TiZrCN (space group R3m, No. 160)
functional: rev-vdW-DF2
average DOS within approximately ±0.4 eV of the Fermi level: 0.335 states/eV per atom

Mg6CdZnO8 (space group P4/mmm, No. 123), neutral zinc-on-magnesium antisite (Zn_Mg) (site 2 of 3), 32-atom cell, from the pure elements
functional: PW91
remark: doubtful: it includes the strain energy of another functional's geometry
formation enthalpy: 2.69 eV

BiSb3Te6 (space group Cm, No. 8), neutral oxygen interstitial defect (O_i), 30-atom cell
functional: HSE06
calculated widest gap in the density of states around E_F: 0.385 eV
calculated electronic gap between occupied and empty levels: 0.385 eV
lab value: undoped BiSb3Te6 (alloy, R-3m): band gap = 0.17 eV (FTIR absorption edge)

Al3PAsSb (space group Cm, No. 8), (010) surface, 4.1 Å film
functional: HSE06@PBE
electron affinity χ: 3.43 eV

CuAl, (110) film, about 10 Å thick, with Au for the outermost Al
functional: PBE+D3
average DOS within approximately ±0.2 eV of the Fermi level: 0.319 states/eV per atom

GdCl3 (space group P63/m), (0001) surface, 8.1 Å film
functional: HSE06
ionisation energy: 9.07 eV

Y2Sc3N5 (space group C2/m), O substituting for N (next to 3 Sc and 3 Y), 1 in 15
functional: SevenNet-0 (machine-learned potential)
substitution energy: -2.98 eV

Mg2Hg2STe3 (space group Pmm2, No. 25)
functional: HSE06
calculated bandgap energy: 1.19 eV

HgZnSiSe4 (space group I-4), Bi substituting for Si, 1 in 5
functional: PBEsol
lattice parameter a: 5.484 angstrom
c lattice constant: 11.59 angstrom
doped-site bond distance d_avg, averaged over the 4 nearest neighbours: 2.731 angstrom
atomic volume change ΔΩ/Ω_0: 2.590 %

Cd2SbPS6 (space group Cm, No. 8), nanosheet, 2 layers
functional: PBE+D3
direction-averaged hole mass m_h (harmonic mean): 0.615 m0

rock-salt PbTe (space group Fm-3m)
functional: PBEsol
lattice parameter a: 6.435 angstrom
density: 8.347 g/cc
average nearest-neighbor distance ⟨d_NN⟩: 3.217 angstrom
min. internuclear distance: 3.217 angstrom
lab value: a = 6.46 Å (cubic, 298 K), density = 8.27 g/cm³ (halite type, X-ray density)

TiTaSi2 (space group P-6m2, No. 187), neutral tantalum vacancy (V_Ta), 36-atom cell, from the pure elements
functional: PET-MAD-S 1.6 (machine-learned potential)
formation enthalpy: 2.28 eV